* zinc-blende GaN (F-43m, no. 216): DFT (r2SCAN) enthalpy of formation -0.65 eV per atom; vs experimental value: GaN (P63mc): formation enthalpy -160 kJ/mol (298 K, thermochemical tables)
* Li3Ag2AuF6 (C2/m, no. 12): hybrid DFT (HSE06) enthalpy of formation -2.01 eV per atom
* Nb2WTaC4 (Cm, no. 8): hybrid DFT (HSE06) enthalpy of formation -0.22 eV per atom
* Hf2SnSSe5 (Cm, no. 8): r²SCAN+D3(BJ) enthalpy of formation -1.17 eV per atom
* AgAlSnTe4 (I-4): MACE-MPA-0 (machine-learned potential) enthalpy of formation -0.30 eV per atom
* CoPtSi4 (P4/mmm, no. 123): BLYP enthalpy of formation -0.23 eV per atom
* Ba2SrY (Cmmm, no. 65): OFR2 (remark: doubtful: it includes the strain energy of another functional's geometry) enthalpy of formation 0.17 eV per atom
* Pd2LiSn (Fm-3m): DFT-PBEsol enthalpy of formation -0.67 eV per atom
* Ti6CSb (R-3): DFT (r2SCAN) enthalpy of formation -0.49 eV per atom
* ordered BaCaSi0.5Ge0.5Te4 (Pm, no. 6): DFT-PBEsol enthalpy of formation -0.95 eV per atom
* HfSi2GeS8 (Cmm2, no. 35): hybrid DFT (HSE06) (remark: doubtful: it includes the strain energy of another functional's geometry) enthalpy of formation -0.51 eV per atom
* LuTaN2O (Fmm2, no. 42): DFT (r2SCAN) enthalpy of formation -2.06 eV per atom
* AgInSn2 (P4/mmm, no. 123): WC enthalpy of formation 0.01 eV per atom
* Al4SnAs2Se (I-42m, no. 121): TM enthalpy of formation -0.25 eV per atom
* ordered Ba0.2Sr0.8Te (C2/m, no. 12): DFT (r2SCAN) enthalpy of formation -2.05 eV per atom
* KLi2Sb (R-3m): MACE-MPA-0+D3(BJ) (machine-learned potential) enthalpy of formation -0.56 eV per atom
* CaMg5N4 (C2, no. 5): DFT (LDA) enthalpy of formation -0.86 eV per atom
* Hf2NiAl3 (R-3m, no. 166): DFT (LDA) enthalpy of formation -0.55 eV per atom
* Mg2ScWS3O3 (P1): WC enthalpy of formation -1.91 eV per atom
* ZnGeSe3 (R-3, no. 148): DFT (LDA) (remark: doubtful: it relaxed to a cell whose proportions differ from the given one's by over 8%) enthalpy of formation -0.25 eV per atom
* MgIn2Te4 (P-42m): rSCAN (remark: doubtful: it includes the strain energy of another functional's geometry) enthalpy of formation -0.63 eV per atom
* Nb2MoS5Se (Cm, no. 8): HSE06+D3(BJ) enthalpy of formation -1.17 eV per atom
* Zr3In (P6_3/mmc, no. 194): TPSS enthalpy of formation -0.25 eV per atom
* PNSe (I2_12_12_1, no. 24): RPA@r²SCAN enthalpy of formation 0.04 eV per atom
* SrMgZn2 (R3m, no. 160): optB86b-vdW (remark: doubtful: it includes the strain energy of another functional's geometry) enthalpy of formation -0.16 eV per atom
* MnPd2 (C2/m, no. 12): DFT (r2SCAN) (remark: not the ground state) enthalpy of formation -0.43 eV per atom
* Cu3Al2NiO6 (C2/m): DFT (r2SCAN) enthalpy of formation -1.84 eV per atom
* ordered Ba0.75Ca0.25O (Cmmm, no. 65): DFT-PBEsol enthalpy of formation -2.63 eV per atom
* BaGa2O4 (P21): DFT-PBEsol enthalpy of formation -2.28 eV per atom
* LaZnSbN (R3m, no. 160): DFT (r2SCAN) enthalpy of formation -0.85 eV per atom
* ZrVS3Se (P3m1, no. 156): rVV10 enthalpy of formation -1.21 eV per atom
* Mg2CdZn3O6 (P3m1, no. 156): RPA@r²SCAN enthalpy of formation -2.03 eV per atom